Computed values

crystal	symmetry	case	method	remark	result	experiment
TaMoN2	P2	-	r2SCAN	-	DOS within ~0.4 eV of EF 0.380 states/eV per atom; polycrystalline shear modulus in the Voigt-Reuss-Hill approximation 198.7 GPa; Young's modulus (Voigt–Reuss–Hill average) 503.4 GPa; ν_VRH 0.267; longitudinal sound velocity vl (polycrystalline) 7.174 km/s; shear sound speed (polycrystalline) 4.047 km/s	-
Pd4AuSnAs2	Immm, #71	-	rev-vdW-DF2	-	DOS within ~0.4 eV of EF 0.469 states/eV per atom	-
Ni3Al2	Fdd2, #43	-	PBEsol	-	θD from elastic constants 492.9 K	-
VPd2Zn	P4/mmm, #123	(1 1 0)-oriented surface, film thickness 7.7 Å	PBEsol	-	DOS within ~0.2 eV of EF 0.678 states/eV per atom; spin polarisation of the electronic states near the Fermi level 7.06 %; maximum site-projected spin moment 1.047 μ_B	-
ZrCu2Zn	Fm-3m	(110) surface, 10.8 Å film	PBEsol	-	surface energy 1.90 J m-2	-
ordered Ga0.75Al0.25P0.75As0.25	Pm, #6	-	PET-OMAD-S (machine-learned potential)	-	formation energy -0.41 eV/atom	-
ordered ZrGe1.5Si0.5N4	R3m, #160	Sb-for-Si substitution (Sb_Si), 1/4 substitution	r²SCAN+D3(BJ)	doubtful: it includes the strain energy of another functional's geometry	energy of substitution 3.63 eV	-
Zr2PdSe6	C2/m, #12	(1 0 0)-oriented surface, film thickness 9.9 Å	PBEsol	-	VBM depth below vacuum 4.99 eV	-
YScAlIn3Te6	C2, #5	-	LDA	-	DOS within ~0.4 eV of EF 0.252 states/eV per atom; energy of mixing ΔE_mix (reference states: YSc2In3Te6 and YAl2In3Te6, both in space group C2/m) 7.369 meV atom⁻¹	-
BaLaAu4	I-4m2, #119	Cu-for-Au substitution (Cu_Au) (site 1 of 2), 1/20 substitution	HSE06	-	DOS within ~0.4 eV of EF 0.439 states/eV per atom	-
Co2B	I4/mcm	(100) surface, 9.8 Å film	r2SCAN	doubtful	WF 4.04 eV	-
Ta2PtAl3	P6_3/mmc, #194	(10-10)-oriented surface, film thickness 8.9 Å	PBEsol	-	computed Eg 0.00 eV	-
Ta4Co3	P6/mmm, #191	neutral B interstitial defect (B_i), 28 atoms/cell	OFR2	-	DOS within ~0.4 eV of EF 0.906 states/eV per atom	-
LaRhAsO	P4/nmm, #129	(1 0 0)-oriented surface, film thickness 6.1 Å	r2SCAN	-	surface energy 1.12 J m-2	-
GaAlNSb	Cc, #9	-	MACE-MPA-0 (machine-learned potential)	without LO-TO splitting	highest Γ-point phonon frequency 504 cm-1	-
LaCu4Si2	P2/m, #10	-	r2SCAN	-	DOS within ~0.4 eV of EF 0.326 states/eV per atom	-
Ba3SnCl2	Immm, #71	-	PET-OMat-S (machine-learned potential)	-	minimum optical phonon frequency ω_min at the Γ point (imaginary modes negative) 35.22 cm-1	-
HfCu8In3	P3m1, #156	neutral antisite Hf on the Cu sublattice (Hf_Cu) (site 4 of 4), 36 atoms/cell	r2SCAN	-	DOS within ~0.4 eV of EF 0.378 states/eV per atom	-
RuAl3	P4_2/mnm, #136	Si-for-Al substitution (Si_Al) (9-fold site), 1/24 substitution	r2SCAN	doubtful: the moment doesn't fit the electron count, so bands are partly filled on this k-mesh	total spin moment per cell 0.630 μ_B; maximum site-projected spin moment 0.082 μ_B	-
ZnN6	P1, #1	In-for-Zn substitution (In_Zn), 1/4 substitution	r2SCAN	-	unit cell dimension a 5.720 Å; b 6.102 Å; lattice parameter c 7.975 Å; doped-site bond distance d_avg, averaged over the 4 nearest neighbours 2.305 Å; change in cell volume per atom 4.075 %	-
tin(II) selenide	I4/m, #87	(1 1 0)-oriented surface, film thickness 12.1 Å	LDA	-	electron affinity (EA) 4.25 eV	SnSe (orthorhombic (GeS-type, Pnma)): electron affinity = 4.03 eV ((100) face, photoemission plus optical absorption)
RhCo2	P4/nmm, #129	(1 0 0)-oriented surface, film thickness 3.9 Å	AM05	-	DOS within ~0.2 eV of EF 1.623 states/eV per atom; spin polarisation of the electronic states near the Fermi level -37.32 %; maximum site-projected spin moment 1.923 μ_B	-
Ta2SbO7F	Cmmm, #65	-	PBEsol	-	directionally averaged hole effective mass (harmonic mean) 2.173 m0	-
LaYPd4Al2	P-6m2, #187	neutral missing Pd atom (v_Pd) (10-fold site), 32 atoms/cell	r2SCAN	-	DOS within ~0.4 eV of EF 0.548 states/eV per atom	-
LiLaGe2	Pnma, #62	(0 0 1)-oriented surface, film thickness 21.5 Å	MACE-MPA-0 (machine-learned potential)	-	surface energy 0.91 J m-2	-
U2AsN2	P-3m1, #164	(11-20)-oriented surface, film thickness 3.8 Å	LDA	-	net magnetic moment μ 0.57 μB per atom	-
ordered In0.625Al0.375As	Cm, #8	neutral missing In atom (v_In) (site 2 of 5), 32 atoms/cell	r2SCAN	-	average outward displacement of the defect's nearest neighbors -0.178 Å; largest displacement of a host atom 0.362 Å	-
V4ZnC2S	P-6m2	(11-20) surface, 4.5 Å film	HSE06	-	WF 4.42 eV	-
TiPd4Ni3Ge4	P-42m, #111	(0 0 1)-oriented surface, film thickness 12.8 Å	MACE-MPA-0 (machine-learned potential)	-	surface energy 0.88 J m-2	-
Sc5Cu2	C2/c, #15	neutral missing Cu atom (v_Cu), 28-site supercell, μ_Sc at the Sc-rich limit	HSE06	doubtful: it includes the strain energy of another functional's geometry	defect formation enthalpy ΔHf 0.85 eV	-
CuAl2Se3I	Cm, #8	-	HSE06	-	computed Eg 2.35 eV	-
ordered Sc0.4Ga0.2Al0.4N	R-3m, #166	Ge-for-Ga substitution (Ge_Ga), 1/4 substitution	LDA	doubtful: it includes the strain energy of another functional's geometry	energy of substitution 1.26 eV	-